Calculated properties

formula & space group & case & theory & volume per atom [A^3/atom] & experimental value \\
\hline
RuCuAl2 & P4mm & - & revTPSS & 13 & - \\
trigonal Zr$_{10}$AlPb$_6$Sn & P$\bar{3}$1m & - & vdW-DF-cx & 22 & - \\
rhombohedral lanthanum aluminium oxide & R$\bar{3}$c & uniaxial [1$\bar{1}$00] strain of +0.8% & DFT (PBE) & 11 & unstrained LaAlO3 (R-3c): volume 11.05 Å³/atom (diffraction) \\
tetragonal Ba$_4$BiAsSb$_2$O$_{12}$ & I4/mmm & uniaxial [001] strain of +2% & DFT (PBEsol) & 15 & - \\
monoclinic HfTi$_3$Si$_4$ & Pm & (001) biaxial strain, ε = -1% & PET-OMat-S (machine-learned potential) & 15 & - \\
monoclinic Sn$_4$Se$_5$S$_3$ & Cm & - & DFT (PBEsol) & 25 & - \\
tetragonal SrCaTi$_2$O$_6$ & I$\bar{4}$2m & uniaxial [110] strain of +1% & DFT (PBE) & 12 & - \\
trigonal W$_2$MoO$_9$ & P$\bar{3}$m1 & (0001) biaxial strain, ε = +3% & DFT (PBE) & 14 & - \\
trigonal titanium(IV) oxide (TiO$_2$) & P3$_2$21 & - & PBE+D2 & 20 & TiO2 (P42/mnm): volume 10.38 Å³/atom (diffraction) \\
Na3P & Fm-3m & - & DFT (PBE) & 21 & Na3P (P63/mmc): volume 23.32 Å³/atom (165 K, diffraction) \\
rock-salt aluminium nitride & - & (111) biaxial strain, ε = +0.8% & PBE+D4 & 8 & unstrained AlN (P63mc): volume 10.43 Å³/atom (diffraction) \\
monoclinic SbInP$_2$ & Cm & - & PET-OMat-S (machine-learned potential) & 25 & - \\